Simulation summary

GdIrSi3 (I4mm) by r²SCAN => largest atomic moment 7.04 μB, magnetisation 0.00 T, size of the spin polarisation at Fermi level 0.0 %, lead of parallel spins over the best other order -7 meV per magnetic atom
CuCr₂O₄ (cupric chromite) (#227) by PBE => largest atomic moment 2.26 μB, magnetisation 0.32 T, size of the spin polarisation at Fermi level 80 %, lead of parallel spins over the best other order -11 meV per magnetic atom [experiment: CuCr2O4 (Fddd): ordered moment = 2.61 μB (for Cr, 2 K, neutron powder diffraction); CuCr2O4 (spinel): saturation moment per atom = 0.103 μB]
barium nickel tantalum oxide Ba₃Ni₂TaO₉ (#8) by r2SCAN+U => largest atomic moment 2.02 μB, magnetisation 0.17 T
Y2MnTe4 (Fd-3m) by PBE => largest atomic moment 4.24 μB, magnetisation 0.00 T, lead of parallel spins over the best other order -10 meV per magnetic atom